1. LaTh2FeSb6 (C2): r2SCAN meta-GGA ρ_calc 8.10 g/cm3, E_hull (compound itself excluded from the hull) 42 meV per atom, cohesive energy E_c 4.40 eV per atom, total density of states (TDOS) at E_F 0.37 per eV per atom
2. LiBeP (P-6m2): a learned potential, on a structure that the potential relaxed and DFT didn't mean atomic volume of the structure optimised with a machine-learned potential and not with DFT 14.78 A^3/atom, E_f (MLIP energy and geometry, not DFT-relaxed) -0.582 eV per atom, ΔE_MLIP vs. competing phases (MLIP-relaxed, not DFT-relaxed) 104 meV per atom [lab value: LiBeP (P4/nmm): volume 13.15 Å³/atom (diffraction)]
3. Eu2AlVO6 (Fm-3m): r2SCAN meta-GGA formation energy per atom -3.2 eV per atom
4. Ir2HfGe (P6_3/mmc): DFT (PBE) theoretical energy band gap 0.0 eV
5. SrSO4 (Cmcm): DD-r2SCANH with spin-orbit coupling smallest vertical gap relative to the band gap E_g, both from DD-r2SCANH 0.32 eV
6. Nb5Se2 (I4/mmm): r2SCAN+rVV10 net magnetic moment μ 0.0 μ_B/atom
7. NaFeTcCl6 (C2): r2SCAN+U (remark: the magnetic order is undecided) maximum local magnetic moment 3.60 μB, magnetisation μ_0M 0.11 T, min(E_non-FM) − E_FM -1 meV per magnetic atom
8. Li2Cu2F7 (Cc): r2SCAN meta-GGA formation energy per atom -2.2 eV per atom
9. TiTaCu (P4/nmm): r2SCAN meta-GGA V/N 15 A^3/atom
10. CdBe4S5 (I-4m2): DFT (PBE) net magnetic moment μ 0.0 μ_B/atom
11. K3VO4 (P2_13): r2SCAN meta-GGA V/N 18 A^3/atom [lab value: K3VO4 (I-42m): volume 17.82 Å³/atom (diffraction)]
12. SiS2 (Pna2_1): HSE06+D3 formation energy per atom -0.7 eV per atom [lab value: SiS2 (Ibam): formation enthalpy -250 kJ/mol (298 K, thermochemical tables)]